First-principles data

Formula & Space group & Case & measured & Method & Remark & Result \\
\hline
Nb6PtAu & Pm-3 & -1.6% biaxial strain in the (001) plane & - & MACE-MPA-0 (machine-learned potential) & - & cell volume per atom 17.3 Å³/atom \\
InB3N4 & P-43m & - & - & GGA-PBEsol & doubtful & mh* (harmonic average over directions) 1.013 m₀ \\
monoclinic ordered CoGe0.5Si0.5 & P2_1 & -0.8% biaxial strain in the (100) plane & - & GGA-PBE & - & unit cell dimension a 4.569 Å; lattice parameter b 4.501 Å; unit-cell edge length c 4.514 Å; mass per unit volume 7.820 g/cc; mean NN distance 2.341 Å; smallest first-neighbour distance of silicon 2.320 Å \\
LiSe2NbO7 & Cmcm & - & - & LDA & - & mh* (harmonic average over directions) 1.036 m₀ \\
orthorhombic MgGaScO4 & Imma & - & - & MACE-MPA-0+D3(BJ) (machine-learned potential) & without LO-TO splitting & highest optical phonon frequency at Γ 638 cm-1 \\
monoclinic ordered Si0.5Sn0.5 & C2/c & +0.5% biaxial strain in the (001) plane & - & MACE-MPA-0 (machine-learned potential) & - & cell volume per atom 27.3 Å³/atom \\
monoclinic ordered W0.75Mo0.25 & P2/m & -1.5% uniaxial strain along [100] & - & WC & - & electronic density of states near the Fermi level (within about 0.2 eV) 0.502 states/eV per atom \\
hexagonal PbS & P6_3/mmc & started as NiAs type & PbS (cubic, Fm-3m): Debye temperature = 227 K (single crystal) & rev-vdW-DF2 & - & θD from the mean sound velocity 207.2 K \\
monoclinic ordered In0.5Ga1.5O3 & Cm & +0.5% biaxial strain in the (001) plane & In0.5Ga1.5O3 (alloy, monoclinic beta-Ga2O3 type (dominant), C2/m): band gap = 4.55 eV (film) & PBE+D4 & - & calculated band gap 1.53 eV \\
cubic LiTiPt2 & Fm-3m & - & - & PET-OMAD-S (machine-learned potential) & - & enthalpy of formation -0.81 eV per atom \\
orthorhombic KNaNiF4 & Fmm2 & -1% biaxial strain in the (110) plane & - & r²SCAN & - & cell volume per atom 13.6 Å³/atom \\
rhombohedral Li3Fe3PdO8 & R-3m & +1.6% biaxial strain in the (0001) plane & - & r²SCAN & - & lattice strain Δd/d0 of the (0001) planes -1.049 % \\